| Crystal | Space group | System | Method | Atomic volume [Å^3/atom] | observed |
|---|---|---|---|---|---|
| (NH3OH)2C4O4N10·H2O | P-1 | - | r²SCAN+rVV10 | 9.1 | - |
| ilmenite NaSbO₃ | - | - | DFT-r2SCAN | 13.0 | volume = 12.92 Å³/atom (diffraction) |
| cubic Bi1 Pt1 S1 | No. 198 | - | r²SCAN+rVV10 | 21.1 | - |
| Mn2B3 | Cmcm | no spin | DFT-r2SCAN | 7.5 | - |
| orthorhombic Cd1 O6 V2 | No. 62 | - | DFT-r2SCAN | 11.3 | Cd1 O6 V2 (C2/m): volume = 12.01 Å³/atom (diffraction) |
| beta-Si₃N₄ | - | - | DFT-r2SCAN | 10.4 | volume = 10.39 Å³/atom (150 K, diffraction) |
| orthorhombic Ni1 Si1 Sr2 | No. 38 | - | DFT-r2SCAN | 27.1 | - |
| monoclinic As2 Mg2 O7 | No. 5 | - | r²SCAN+U | 11.8 | As2 Mg2 O7 (C2/m): volume = 11.77 Å³/atom (diffraction) |
| YCu18Sc17O36 | P-3m1 | - | r²SCANh | 12.8 | - |
| Hf4N5 | I4/m | - | DFT (LDA) | 12.1 | - |
| tetragonal Al4 La2 Rh1 Si2 | No. 139 | - | DFT-r2SCAN | 20.4 | - |
| trigonal Co3 Fe2 Ga1 | No. 164 | - | DFT-r2SCAN | 11.4 | - |